[r²SCAN] CaZnGa2 (space group #63): zz component of the Ca electric-field-gradient tensor in its principal axis system = 0.49 ×10²¹ V/m², asymmetry parameter η of the Ca EFG tensor = 0.80, Ca quadrupolar coupling constant CQ (absolute value) = 0.482 MHz, highest Ca NQR frequency = 0.096 MHz, zz component of the Zn electric-field-gradient tensor in its principal axis system = -0.77 ×10²¹ V/m², asymmetry parameter η of the Zn EFG tensor = 0.33
[r²SCAN] CaRh2In3 (space group #63): width of the energy range where the principal components of Re ε differ in sign = 0.00 eV, average imaginary part of the interband relative permittivity (800–2500 nm) = 32
[r²SCAN] YIn2Sn2 (space group #63): DOS at EF with SOC = 0.48 per eV per atom
[r²SCAN] Mg6GaGe2 (space group Immm): ωp = 3.30 eV, RMS Fermi velocity = 5.99 ×10⁵ m/s, interconnect figure of merit ρλ = 28.6 ×10⁻¹⁶ Ω m², smallest principal plasma frequency = 3.12 eV, maximum plasma energy ħω_p = 3.57 eV, ρλ product along the best axis = 24.9 ×10⁻¹⁶ Ω m²
[r²SCAN] Zr4Zn2O (space group #12): shear modulus = 71.5 GPa, modulus of elasticity = 182 GPa, Poisson's ratio = 0.27, ρ_calc = 6.92 g/cc, bulk modulus = 131 GPa, Ranganathan–Ostoja-Starzewski anisotropy index = 0.28
[HSE06] C2/c ferrous metasilicate clinopyroxene: calculated energy band gap = 3.18 eV
[HSE06] Mn2Nb2O7 (space group #12): maximum absolute local magnetic moment on Mn (atomic-sphere integration) = 4.19 Bohr magnetons
[r²SCAN] Fe2Ni6Pt (space group #12): ρλ product along the least favorable axis = 11.4 ×10⁻¹⁶ Ω m², transport spin polarisation = 76 %
[r²SCAN] Sc4RuRh (space group #123): optical dielectric constant (real part, 633 nm) = -0.50, imaginary part of the dielectric function at 633 nm = 13
[r²SCAN+rVV10] Ba8RuAg2 (space group #12): nearest-neighbour Ag–Ag distance = 2.87 Å, nearest-neighbour bond length d(Ba–Ru) = 2.90 Å, nearest-neighbour bond length d(Ba–Ag) = 3.31 Å
[r²SCAN] Zr2Pd4Au3 (space group #12): average Zr Bader charge = 1.83 e, average Pd Bader charge = -0.45 e, average Au Bader charge = -0.62 e
[r²SCAN+rVV10] LiTlBe2Cl6 (space group #15): electron occupation of the 6s subshell per thallium atom = 2.0, occupied Tl 6s band centre relative to the VBM = -2.59 eV, electron occupation of the 6p subshell per thallium atom = 0.7, electron occupation of the 3p subshell per chlorine atom = 5.4, occupied Cl 3p band centre relative to the VBM = -2.05 eV
[r²SCAN+rVV10] NaCu2SbCl6 (space group #148), Mössbauer signal from 121Sb nuclei: antimony isomer shift referenced to InSb = -10.58 mm/s, quadrupolar coupling constant at the Sb nucleus = 0.61 mm/s, zz component of the Sb electric-field-gradient tensor in its principal axis system = -1.39 ×10²¹ V/m², asymmetry parameter η of the Sb EFG tensor = 0.00
[r²SCAN] La5Rh15B4 (space group P4/mmm): net magnetization = 0.05 μB per atom
[r²SCAN+rVV10] C9H9ClN2O2 (space group #2): hole eff. mass (10° from c) = 1.6 m0, hole effective mass mh* at 5° to the [1−10] axis = 7.5 m0, hole effective mass mh* at 11° to the [110] axis = 13 m0
[r²SCAN+rVV10] RbAgH2Br4 (space group #23): zz component of the H electric-field-gradient tensor in its principal axis system = 0.46 ×10²¹ V/m², asymmetry parameter η of the H EFG tensor = 0.00, H quadrupolar coupling constant CQ (absolute value) = 0.032 MHz, highest H NQR frequency = 0.024 MHz, zz component of the Br electric-field-gradient tensor in its principal axis system = 24.5 ×10²¹ V/m², asymmetry parameter η of the Br EFG tensor = 0.60
[r²SCAN] Y4RhAl3 (space group Pmm2): second-order elastic constant C11 = 67.0 GPa, second-order elastic constant C12 = 53.9 GPa, second-order elastic constant C13 = 56.4 GPa, second-order elastic constant C22 = 115 GPa, second-order elastic constant C23 = 50.6 GPa, second-order elastic constant C33 = 119 GPa
[r²SCAN+rVV10] NH4CN7 (space group P21): volume = 9.5 Å³/atom [measured: volume 10.18 Å³/atom (200 K, diffraction)]
[r²SCAN] Fe5Ga3 (space group Cmmm) (remark: metallic, and in good metals electrons carry most of the heat): B/G ratio = 2.87, vl = 5.14 km s⁻¹, speed of sound (transverse waves) = 2.51 km s⁻¹, mean acoustic wave velocity = 2.82 km s⁻¹, θ_Debye = 359 K, lower limit of lattice thermal conductivity = 1.0 W/(m K)
[r²SCAN] Eu2P3O10 (space group #8): compression modulus = 82 GPa
[r²SCAN] CaY2Cu9 (space group #166): average Ca Bader charge = 1.38 e, average Y Bader charge = 1.51 e, average Cu Bader charge = -0.49 e
[r²SCAN] Ni12IrPt3 (space group #123): orbital-resolved DOS at EF for Ni 3d (eV⁻¹ per Ni atom) = 1.35, orbital-resolved DOS at EF for Ir 5d (eV⁻¹ per Ir atom) = 0.93, orbital-resolved DOS at EF for Pt 5d (eV⁻¹ per Pt atom) = 0.49
[r²SCAN] MgGeP (space group #164): wavelength of the reflectance dip = 650 nm, dip reflectivity R_dip = 24 %
[r²SCAN] SrAl2GeO6 (space group C2/c): band gap pressure coefficient = 5.4 meV/GPa, calculated change in band gap per unit volumetric strain = -0.26 eV, calculated hydrostatic deformation potential of the lowest direct gap (dE/d ln V) = -1.12 eV, bulk modulus = 48.8 GPa
[HSE06] Ac2ONBr (space group I-4m2): calculated energy band gap = 1.77 eV
[r²SCAN] Nb4NiInC2 (space group #187): ωp = 3.26 eV, RMS Fermi velocity = 3.48 ×10⁵ m/s, interconnect figure of merit ρλ = 17.4 ×10⁻¹⁶ Ω m², smallest principal plasma frequency = 2.37 eV, maximum plasma energy ħω_p = 3.62 eV, ρλ product along the best axis = 13.8 ×10⁻¹⁶ Ω m²
[r²SCAN+U] KV2(PO4)3 (space group #9): spontaneous magnetization = 0.10 T
[r²SCAN+U] LiMg14MnO16 (space group #47): average Bader volume of Li = 3.0 Å³, average Bader volume of Mg = 4.5 Å³, average Bader volume of Mn = 7.6 Å³, average Bader volume of O = 14.0 Å³
[r²SCAN] SrScIr4 (space group F-43m): DOS at EF with SOC = 0.94 per eV per atom
[r²SCAN] BaAg4Al (space group #187): volume-normalized absorption cross section of a small nanosphere in water (400–700 nm) = 34 μm²/μm³, volume-normalized absorption cross section of a small nanosphere in water (700–1350 nm) = 3.0 μm²/μm³
[r²SCAN] MgGaAl4 (space group #65): CIELAB lightness L* = 95, CIELAB red-green coordinate a* = -1, b* value = -2, C* value in CIELAB color space = 2
[HSE06] AgBSe2 (space group C2/c): calculated energy band gap = 1.93 eV